formula	space group	case	expt.	functional	remark	result
HfSnO4	P2/c	-	-	r2SCANh	-	formation enthalpy -2.82 eV atom⁻¹
Y$_{3}$O$_{4}$Cl	Cmcm, orthorhombic	-	-	PBEsol ΔSCF, scaled to measurement	-	estimated energy of the first Ce³⁺ 4f–5d absorption band 3.32 eV
PtIn$_{6}$Ga$_{2}$O$_{8}$	Fm-3m, cubic	-	-	HSE06	-	calculated minimum direct band gap 1.63 eV; calculated fundamental gap including spin–orbit effects 1.47 eV
SrMgSn	Pnma, orthorhombic	-	volume 29.35 Å³/atom (diffraction)	r2SCAN	-	average volume per atom 29.6 Å^3/atom
Y$_{2}$MgTe$_{4}$	R-3m, rhombohedral	-	-	r2SCAN+rVV10	-	formation enthalpy -1.43 eV atom⁻¹
ScRuGe$_{2}$	Pbam, orthorhombic	-	-	r2SCAN	-	mass per unit volume 7.41 g/cm3; decomposition energy (negative if stable) -42 meV/atom; cohesive energy per atom 5.21 eV atom⁻¹; N(E$_{F}$) 0.43 per eV per atom
La$_{6}$Rh$_{3}$Pt	P2$_{1}$/m, monoclinic	(1 0 -2) facet	-	RPBE	-	energy of adsorption of CO (GGA-RPBE) -1.315 eV
Cu$_{16}$Hg$_{6}$InGe$_{8}$SbS$_{32}$	Cm, monoclinic	treated as non-magnetic	-	r2SCANh	-	calculated band gap 0.29 eV
CdGaSnSb$_{3}$	Imm2, orthorhombic	(0 0 1) facet	-	r2SCAN+rVV10	-	surface energy 0.52 J m⁻²
Ba$_{2}$YGaTe$_{5}$	Cmc2$_{1}$, orthorhombic	-	band gap 1.08 eV (powder, diffuse reflectance)	an optimally tuned hybrid with spin-orbit coupling	-	calculated band gap 1.30 eV
Sr$_{2}$Zr$_{3}$O$_{8}$	C2/m, monoclinic	-	-	r2SCAN	-	G-modulus 49 GPa; tensile modulus 129 GPa
ZrTa$_{2}$N$_{4}$	Cmcm, orthorhombic	-	-	r2SCAN	-	formation enthalpy -1.44 eV atom⁻¹
BiOS	Cmce, orthorhombic	-	-	G0W0 from r2SCAN (with r2SCAN's spin-orbit coupling added)	-	minimum vertical band gap from one-shot GW with spin-orbit coupling 0.74 eV; lowest direct bandgap relative to the fundamental bandgap (one-shot GW with spin-orbit interaction) 0.12 eV
Cu5GeO4	P21/c	-	-	HSE06	-	net spin moment 0.00 μB/atom
Sc$_{2}$HfS$_{4}$	C2/m, monoclinic	-	-	r2SCAN+rVV10	-	average volume per atom 19.4 Å^3/atom
BiCuTe$_{2}$	Pnma, orthorhombic	neutral Bi vacancy (VBi), bismuth chemical potential at its upper limit	-	r2SCAN+rVV10	-	formation enthalpy 1.27 eV
Zr$_{2}$NbSi$_{2}$	P4/mbm, tetragonal	(1 1 1) facet	-	r2SCAN	-	work function φ 4.11 eV
Nb3TeBr3Cl4	P3m1	(01-12) surface	-	r2SCAN+rVV10	may be polar	surface energy 0.31 J m⁻²
wurtzite-stannite Cu$_{2}$CdGeS$_{4}$	Pmn2$_{1}$, orthorhombic	(0 1 0) facet	-	r2SCAN+rVV10	-	semilocal EA 4.38 eV; IE (semilocal DFT) 5.21 eV
PtCr2O8	C2/m	-	-	r2SCAN+rVV10	-	E$_{exfol}$ 20.1 meV/Å^2
NiRh$_{3}$Zn$_{4}$	P4/mmm, tetragonal	-	-	r2SCAN	-	ΔE_H* (r2SCAN) -0.76 eV; ΔE$_{ads}$(CO) at the r²SCAN level -2.201 eV; r2SCAN adsorption energy of H relative to that of CO 1.44 eV
CeTeO5	C2/c	-	-	r2SCAN	-	mass per unit volume 5.82 g/cm3; decomposition energy (negative if stable) -23 meV/atom; cohesive energy per atom 5.07 eV atom⁻¹
TlI-type SnS	-	-	SnS (Pnma): formation enthalpy -101.8 kJ/mol (298 K)	HSE06+D3	-	formation enthalpy -0.52 eV atom⁻¹
Sr$_{8}$Ca$_{18}$MgO$_{27}$	R-3m, rhombohedral	(01-12) facet	-	r2SCAN	-	valence band maximum below the vacuum level 3.93 eV
Nb$_{5}$Se$_{8}$	C2/m, monoclinic	(1 0 0) facet	-	r2SCAN+rVV10	-	work function φ 5.70 eV
KN5Ti4	R-3m, no. 166	-	-	r2SCAN	-	average volume per atom 10.8 Å^3/atom
As2CuYZn	P3m1, no. 156	-	-	r2SCAN+rVV10	-	average volume per atom 19.2 Å^3/atom
Cs$_{6}$SBr$_{4}$	R-3c, rhombohedral	-	-	r2SCAN+rVV10	-	average volume per atom 44.6 Å^3/atom
MoPt2-type WPt$_{2}$	-	(1 1 0) facet	-	RPBE	-	E$_{ad}$ of H using RPBE -0.33 eV; energy of adsorption of CH$_{3}$ (GGA-RPBE) 0.76 eV; ΔE(*H) − ΔE(*CH$_{3}$) (GGA-RPBE) -1.10 eV
CuNbO$_{3}$F	P-1, triclinic	(0 1 0) facet	-	HSE06, as a correction to r2SCAN+rVV10	-	E$_{vac}$ − E$_{VBM}$ (HSE06) 7.94 eV; depth of the HSE06 conduction band minimum below the vacuum level 4.27 eV
PuNi3-type YIr$_{3}$	-	(0001) facet	-	r2SCAN	-	surface energy 2.18 J m⁻²
CeCoAl$_{4}$	Pmma, orthorhombic	-	-	r2SCAN	-	signed spin polarisation of the current (majority +, minority −) 7 %; ħω_p (minimum over directions) 1.69 eV; largest principal plasma frequency 1.74 eV; resistivity–mean free path product 48.8 10⁻¹⁶ Ω m²; ρ$_{0λ}$ along the optimal transport axis 42.3 10⁻¹⁶ Ω m²; ρλ along the worst axis 56.3 10⁻¹⁶ Ω m²